First-principles data

Se1 Sn3 Te4 Y8 (R-3m, No. 166) by r2SCAN+rVV10 -> mean net atomic charge of Y from Bader analysis 1.69 e, mean net atomic charge of Sn from Bader analysis -2.02 e, mean net atomic charge of Te from Bader analysis -1.47 e, mean net atomic charge of Se from Bader analysis -1.56 e
Ag5Al4 (P-1) by r2SCAN -> minimum silver–aluminum bond distance d$_{min}$ 2.72 Å
F5 O2 Pb2 V1 (P-1, No. 2) by r2SCAN -> electron effective mass m* along a direction tilted 16° from the reciprocal axis b* 3.3 mₑ, electron effective mass along a direction 13° from [101] 7.9 mₑ, effective mass m$_{n}$* for electrons 17° away from the a axis 20 mₑ
La2MgO2Se2 (P-4m2) by r2SCAN -> magnitude of the Mg quadrupole coupling constant 1.80 MHz, position of the highest-frequency peak in the magnesium NQR spectrum 0.539 MHz, V$_{zz}$ at the Se nucleus -8.06 ×10²¹ V/m², EFG asymmetry parameter η at the Se site 0.90
Ir5 Sc4 Ta1 (P4/mmm, No. 123) by r2SCAN -> reflectivity at 450 nm 36 %, reflectivity at 550 nm 45 %, reflectivity at 633 nm 59 %, reflectivity at 650 nm 61 %
As4 Ni3 Pd1 Ti1 Zr2 (Pm, No. 6) by r2SCAN -> DOS at the Fermi level 0.15 per eV per atom
LaEuPd4Si4 (P4/mmm) by r2SCAN -> volume 18.1 A^3/atom
Ca1 Ni4 Sc1 (F-43m, No. 216) by r2SCAN -> incompressibility 127 GPa
Fe6 Ni1 Rh1 (Cmmm, No. 65) by r2SCAN -> nearest-neighbour spacing d(Fe–Fe) 2.48 Å, minimum iron–nickel bond distance d$_{min}$ 2.49 Å, minimum iron–rhodium bond distance d$_{min}$ 2.51 Å
LaPt4GaAl2 (R-3m) by r2SCAN -> magnitude of the Ga quadrupole coupling constant 3.02 MHz, position of the highest-frequency peak in the gallium NQR spectrum 1.51 MHz, V$_{zz}$ at the Al nucleus 2.45 ×10²¹ V/m², EFG asymmetry parameter η at the Al site 0.00, magnitude of the Al quadrupole coupling constant 8.68 MHz, position of the highest-frequency peak in the aluminum NQR spectrum 2.60 MHz
La2 O5 Sc2 (Imma, No. 74) by r2SCAN -> minimum scandium–oxygen bond distance d$_{min}$ 2.04 Å, minimum lanthanum–oxygen bond distance d$_{min}$ 2.38 Å
Ca1 Ir1 O3 (R-3c, No. 167) by HSE06 -> largest unsigned sphere-projected magnetic moment among iridium sites 0.48 μB, largest unsigned sphere-projected magnetic moment among oxygen sites 0.11 μB
Au4In2AlSn3 (P3m1) by r2SCAN -> mean net atomic charge of Au from Bader analysis -1.14 e, mean net atomic charge of In from Bader analysis 0.66 e, mean net atomic charge of Al from Bader analysis 1.55 e, mean net atomic charge of Sn from Bader analysis 0.57 e
As1 O5 Sc1 Sr1 (C2/c, No. 15) by r2SCAN shifted to the HSE06 gap -> n(589 nm) nearly ⊥ bc 1.76, refractive index along the b axis at 589 nm 1.82, n(589 nm) at 5° from c 1.90
KBeAsO4 (I-4) by r2SCAN -> V$_{zz}$ at the K nucleus 1.02 ×10²¹ V/m², EFG asymmetry parameter η at the K site 0.00, magnitude of the K quadrupole coupling constant 1.48 MHz, position of the highest-frequency peak in the potassium NQR spectrum 0.742 MHz, V$_{zz}$ at the Be nucleus 0.079 ×10²¹ V/m², EFG asymmetry parameter η at the Be site 0.00
C9H9ClO (Fdd2) by r2SCAN+rVV10 -> average Bader volume of C 9.9 Å3, average Bader volume of H 6.3 Å3, average Bader volume of O 16.7 Å3, average Bader volume of Cl 30.9 Å3
Au1 Ba2 Ge4 Pt3 (P-4m2, No. 115) by r2SCAN -> reflectivity at 450 nm 48 %, reflectivity at 550 nm 57 %, reflectivity at 633 nm 62 %, reflectivity at 650 nm 61 %
Y2Rh5Ga4 (Fmmm) by r2SCAN -> electron occupation of the 4d subshell per yttrium atom 1.7, DOS-weighted average of E − E$_{F}$ over occupied Y 4d states -2.49 eV, electron occupation of the 4d subshell per rhodium atom 8.4, DOS-weighted average of E − E$_{F}$ over occupied Rh 4d states -2.41 eV, electron occupation of the 4s subshell per gallium atom 1.1, DOS-weighted average of E − E$_{F}$ over occupied Ga 4s states -6.91 eV
Ga4 Hf2 Zr1 (I4/mmm, No. 139) by r2SCAN -> real part of the dielectric function at 633 nm 8.4, imaginary dielectric function ε$_{2}$(633 nm) 21
K2Cu(SeO4)2·6H2O (P21/c) by r2SCAN -> volume 11.1 A^3/atom; vs lab value: volume = 11.17 Å³/atom (diffraction)
Ca2 Cs3 Pa1 S6 (C2/m, No. 12) by r2SCAN+rVV10 -> mean net atomic charge of Cs from Bader analysis 0.79 e, mean net atomic charge of Ca from Bader analysis 1.53 e, mean net atomic charge of Pa from Bader analysis 2.37 e, mean net atomic charge of S from Bader analysis -1.30 e
BaCaN4 (C2) by HSE06 -> theoretical min. direct gap 0.83 eV
Cr4 Hf2 Si5 (Ibam, No. 72) by r2SCAN -> total DOS at the Fermi energy calculated with SOC 0.46 per eV per atom, atomisation energy per atom including spin-orbit effects 4.95 eV per atom
alpha-ZrSi by HSE06 -> theoretical VBM–CBM gap 0.00 eV; vs lab value: band gap = 0 eV (B27, metallic, no gap)